hexagonal In2Pt3 in P63/mmc, hexagonal by PET-OMat-S (machine-learned potential) → cell volume per atom 19.4 Å3/atom
NbCrN in P4/nmm by DFT-r2SCAN → electronic density of states near the Fermi level (within about 0.2 eV) 0.373 states/eV per atom, Voigt–Reuss–Hill shear modulus 177.0 GPa, Young's modulus (Voigt–Reuss–Hill average) 443.4 GPa, C11 579.9 GPa, C12 247.6 GPa, C13 140.2 GPa
HfZrV6Ge4 in Amm2 by DFT-HSE06 → cell volume per atom 15.2 Å3/atom
tetragonal Co3Fe4 in I4/mmm, tetragonal by SevenNet-0 (machine-learned potential) → cell volume per atom 11.5 Å3/atom
LiNbO2 in P63/mmc by DFT-PBEsol (remark: doubtful) → effective mass of electrons 1.69 m0
Sr2Cr2O5 in Pmmm, no spin by DFT (LDA) → E − E(FM start) 53.30 meV per Cr atom
triclinic AgNaI6 in P-1, triclinic by r2SCAN+SOC → ΔEf -0.57 eV/atom
triclinic C8H5ClN4 in P-1, triclinic, at a pressure of 3 GPa by r2SCAN+rVV10 → calculated Eg 2.56 eV
orthorhombic CdCu2SiSe2Te2 in Fmm2, orthorhombic, (100) plane strained biaxially by -2.25% by DFT-HSE06 → calculated Eg 1.18 eV
orthorhombic HfAgScSe4 in Imma, orthorhombic by SCAN+rVV10 (remark: doubtful: it includes the strain energy of another functional's geometry) → ΔEf -1.34 eV/atom
triclinic ordered RuAsTe0.5Se0.5 in P-1, triclinic by DFT-r2SCAN → calculated Eg 0.92 eV
monoclinic Cu6Al in C2/m, monoclinic by DFT-r2SCAN (remark: doubtful: it includes the strain energy of another functional's geometry) → ΔEf -0.08 eV/atom
TaVCo3Cu in R3m by SOGGA11 → calculated Eg 0.00 eV
B20 MnSi by DFT-PBEsol → C44 154.4 GPa, highest spin magnetic moment among all atomic sites 0.971 μ_B, Poisson's ratio (Voigt–Reuss–Hill average) 0.219, isotropic aggregate VP 8.268 km/s, aggregate shear-wave velocity VS 4.960 km/s, Debye temperature ΘD from the average sound velocity 730.6 K; vs measured: C44 126.4 GPa (cubic B20, single crystal, 34 K, resonant ultrasound spectroscopy), ordered moment 0.4 μB (B20, for Mn, approximate, helical ordered state), Debye temperature 660 K (single crystal, from elastic constants, from measured low-temperature elastic constants)
rhombohedral HgS in R3m, rhombohedral by PET-OMat-S (machine-learned potential) → cell volume per atom 27.0 Å3/atom; vs measured: HgS (F-43m): volume 25.05 Å³/atom (diffraction)
Ag6Cu in R-3 by PET-MAD-S 1.6 (machine-learned potential) → ΔEf 0.05 eV/atom